Simulation summary

According to r2SCAN+U, Fe11O16 (space group C2) has a volume of 11.1 Å³ per atom.

According to r2SCAN+rVV10, Li2SrAs2 (space group P21/m) has a volume of 20.2 Å³ per atom.

At the r2SCAN+rVV10 level, CsBeCl3 (space group R-3c) shows a volume of 38.8 Å³ per atom.

At the DFT (PBE) level, EuPtSi (space group P213) shows a volume of 22.2 Å³ per atom.

According to r2SCAN meta-GGA, Ag2ScInS4 (space group R-3m) has a volume of 19.7 Å³ per atom.

According to HSEsol, RbPS3 (space group C2221) has a volume of 27.2 Å³ per atom.

At the r2SCAN+rVV10 level, CdBrCl (space group P63mc) shows a volume of 26.7 Å³ per atom.

According to r2SCAN+rVV10, C3Bi (space group R-3m) has a volume of 17.5 Å³ per atom.

At the HSEsol level, Ba2HfTiSe6 (space group P3m1) shows a volume of 26.4 Å³ per atom.

At the r2SCAN meta-GGA level, BaOs2O6 (space group Fm-3m) shows a volume of 13.1 Å³ per atom.

According to r2SCAN meta-GGA, NaCrAs (space group P4/nmm) has a volume of 19.6 Å³ per atom.

At the PBE+U level, BiCrO3 (space group C2) shows a volume of 15.6 Å³ per atom. Measurements on BiCrO3 (C2/c) find a volume of 11.78 Å³/atom (7 K, diffraction).

At the r2SCAN+rVV10 level, K2PdI2Br4 (space group C2/m) shows a volume of 31.8 Å³ per atom.

At the DFT (PBE) level, DyPd2Ga (space group P63/mmc) shows a volume of 19.0 Å³ per atom.

At the r2SCAN meta-GGA level, Li4SnO4 (space group C2/m) shows a volume of 10.8 Å³ per atom.

At the r2SCAN+rVV10 level, Bi2Sn5As2Te5 (space group R-3m) shows a volume of 30.0 Å³ per atom.